DFT results

| crystal | symmetry | system | method | result | measured |
|---|---|---|---|---|---|
| BGe3V5 | No. 193 | - | DFT (r2SCAN) | E_form -0.50 eV per atom | - |
| AlLa2Pt4Si3(100) surface | No. 115 | - | DFT (r2SCAN) | surface formation energy 1.33 J/m² | - |
| C4N4Te | No. 19 | - | r2SCAN+rVV10 | calculated band gap 1.67 eV | - |
| AlB6V2 | No. 191 | - | DFT (r2SCAN) | E_form -0.51 eV per atom | - |
| MoN2 | No. 187 | Be interstitial (Be_{i}) | DFT (r2SCAN) | volume change on inserting one Be atom 5.5 Å3; net cell magnetic moment change ΔM for one added Be atom 0.00 Bohr magnetons | - |
| NiScZn | No. 62 | - | r2SCAN+rVV10 | calculated band gap 0.00 eV | - |
| Sr2ZnAsN | P21/m | - | r2SCAN+rVV10 | average volume per atom 22.3 Å³ per atom | - |
| Ni2S2Tl | No. 139 | - | DFT (r2SCAN) | average volume per atom 18.4 Å³ per atom | volume 18.36 Å³/atom (diffraction) |
| AgBiPtS2 | Cmc21 | - | DFT (r2SCAN) | E_form -0.26 eV per atom | - |
| minium (O4Pb3) | - | - | hybrid DFT (HSE06) | calculated smallest direct gap 2.18 eV; calculated band gap with SOC 2.04 eV | band gap 2.1 eV (n-type) |
| AlOs3V2 | No. 164 | - | DFT (r2SCAN) | bulk modulus 292 GPa | - |
| MoSc | No. 129 | - | r2SCAN+rVV10 | E_form 0.03 eV per atom | - |